First-principles data

At the PBEsol level, Li6CoCl8 (space group Fm-3m) shows a calculated density of 2.449 g/cc, an average distance from each atom to its closest neighbor of 2.477 Å, a unit-cell parameter a of 10.14 Å and an avg. NN distance at the Co site (6 neighbors) of 2.410 Å. In experiments on it, a = 10.275 Å (powder, X-ray diffraction).
At the HSE06@PBE level, BaNCTeCl (space group #11) (+1.2% equibiaxial strain in (100)) shows a computed electronic band gap of 3.58 eV.
At the LDA level, SnO (space group #31) shows a computed electronic band gap of 1.25 eV. When SnO (P4/nmm) is measured, the band gap is 0.7 eV.
At the EAM (force field) level, W4Mo (space group C2/m) (+2.4% biaxial strain in the (100) plane, other dimensions held) shows an elastic strain energy of 37.24 meV per atom and an average of the two in-plane principal stresses (tension taken as positive) of 14.79 GPa.
At the PBE level, Zn₂STe (space group #115) (remark: without LO-TO splitting) shows a maximum zone-center phonon frequency (no LO-TO splitting) of 248 cm-1.
At the PBE level, rocksalt NbC (space group #225) shows a density of electronic states g(E) within roughly 0.2 eV on either side of the Fermi level of 0.371 states/eV per atom, an avg. Fermi velocity v_F of 7.994 10⁵ m/s, a VRH Young's modulus of 507.4 GPa, a second-order elastic constant C12 of 120.2 GPa and a second-order elastic constant C44 of 173.4 GPa. Experimentally, it has a Young's modulus of 580 GPa, a C12 of 200 GPa (rock salt, single crystal) and a C44 of 150 GPa (rock salt, single crystal).
At the GFN1-xTB (tight binding) level, B3NP2 (space group P3m1) (+0.75% uniaxial strain along [11-20]) (remark: doubtful: the gap is so narrow that the bands may be inverted) shows a harmonic mean of the directional hole effective masses of 0.366 m_0.
According to LDA, Al4C2Ge (space group R3m) (at 12 GPa) has a unit-cell parameter a of 3.124 Å, a cell length c of 31.32 Å, a calculated density of 3.849 g/cc, an average distance from each atom to its closest neighbor of 2.043 Å, a shortest bond length from Ge to its first coordination sphere of 2.425 Å and a longest center-to-vertex distance in the Ge coordination polyhedron of 2.425 Å.